Calculations on ZrO2 [P42/nmc] with r2SCAN (remark: doubtful: two programs disagree under PBEsol) yield a unit cell dimension c of 5.228 angstrom. In experiments on it, a = 3.601, c = 5.179 Å (tetragonal).
Calculations on ErFeNiSn3 [I4/mmm] with PBE yield a lattice parameter along the a axis of 4.469 angstrom and a unit cell dimension c of 25.59 angstrom.
Calculations on AlNi3Pd3Fe [P-4m2, #115] with EAM (force field) yield a frequency of the lowest Γ-point optical mode (negative values denote imaginary frequencies) of 101.2 cm-1.
With PET-MAD-S 1.6 (machine-learned potential), we obtain for hcp Al [P6_3/mmc, #194] a frequency of the lowest Γ-point optical mode (negative values denote imaginary frequencies) of 159.3 cm-1.
With PET-OMat-S (machine-learned potential), we obtain for InP (ε_[110] = -1%, uniaxial) (remark: without LO-TO splitting) a highest phonon wavenumber at q = 0 (without LO–TO splitting) of 287 cm-1. As measured, unstrained InP (zinc blende, F-43m) has a highest zone-centre phonon of 302 cm⁻¹ (confocal micro-Raman).
With PET-MAD-S 1.6 (machine-learned potential), we obtain for CdPbTe2 [Pmn2_1, #31] (remark: doubtful: it relaxed to a cell whose proportions differ from the given one's by over 8%) an enthalpy of formation of -0.47 eV/atom.
Calculations on SnCoCu2Se4 [Fmm2, #42] (ε_[001] = -1.5%, uniaxial) with PBEsol yield an atomic volume of 21.7 Å^3/atom. When unstrained SnCoCu2Se4 (I-42m) is measured, the volume is 22.72 Å³/atom (diffraction).
Calculations on MoO3-II [P2_1/m, #11] with rev-vdW-DF2 yield an atomic volume of 12.8 Å^3/atom. As measured, MoO3 (Pnma) has a volume of 12.69 Å³/atom (diffraction).